Calculations on Co substituting for Ni in NiSi2 [Fm-3m] (1 in 8) with vdW-DF2 yield a density of states N(E) averaged over approximately EF ± 0.4 eV of 0.232 states/eV per atom. With PBEsol, we obtain for a neutral silver antisite on the lithium site (Ag_Li) (4-fold site) in AgLiSe [P21] (24-site supercell) an average outward displacement of the defect's nearest neighbors of 0.091 Å and a largest host-atom relaxation distance of 0.448 Å. Calculations on an anti-CdI2-type Ag2F(10-10) slab (7.6 Å slab) with PBE yield a work function of 4.7 eV. With PBEsol, we obtain for a TiHf2N3(001) slab [Immm] (14.0 Å slab) an avg. NN distance rNN of 2.147 Å, a distance between the top and bottom atomic planes of the slab of 12.30 Å and a min. internuclear distance of 2.050 Å. With PBE+D3(BJ), we obtain for a two-dimensional structure of ordered WSe1.5Te0.5 [C2/m] (1 layer thick) (remark: doubtful) an E_vac − E_CBM of 3.3 eV. With PBEsol, we obtain for a neutral hydrogen interstitial defect (H_i) in Re2W [P-3m1] (24-site supercell) a density of states N(E) averaged over approximately EF ± 0.4 eV of 0.821 states/eV per atom. Calculations on a neutral Ga-on-In antisite in InGa3Se2S2 [P3m1] (32-atom cell, from the pure elements) with PBE+D3(BJ) yield a formation enthalpy of -0.3 eV. With HSE03, we obtain for a two-dimensional structure of Sn2ZrSe5S (remark: doubtful: it includes the strain energy of another functional's geometry) a mixing energy relative to isostructural ZrSn2S6 and ZrSn2Se6 sheets of -9.707 meV per atom. With PBE+D3(BJ), we obtain for sulfur at the tellurium position (S_Te) (next to 3 Ta) in WTaSe2Te2 [P3m1] (on 1 of 8 sublattice sites) (remark: doubtful) a density of states N(E) averaged over approximately EF ± 0.4 eV of 0.416 states/eV per atom. With PBEsol, we obtain for ordered AlSb0.5P0.5 [Cm] (remark: doubtful: it includes the strain energy of another functional's geometry) a ΔEf of -0.3 eV atom⁻¹. With PBE, we obtain for a Si2CGe(11-20) slab [R3m] (5.2 Å slab) a work function of 4.8 eV. Experimentally, Ba2Bi3 (Immm) has a = 4.819, b = 7.989, c = 9.982 Å (293 K, diffraction, on the paper's own axes). Calculations on Ba2Bi3 [Immm] with PBEsol yield a lattice parameter along the a axis of 4.792 Å, a b-axis lattice constant of 7.803 Å, a cell parameter along the c axis of 10.12 Å, a crystal density of 7.916 g/cc, an avg. NN distance rNN of 3.400 Å and a min. internuclear distance of 3.211 Å.